First-principles data

[r²SCAN+rVV10] trigonal As2Si in P3m1, No. 156: cell volume per atom = 22.3 Å^3/atom [experiment: As2Si (Pa-3): volume 18.21 Å³/atom (diffraction)]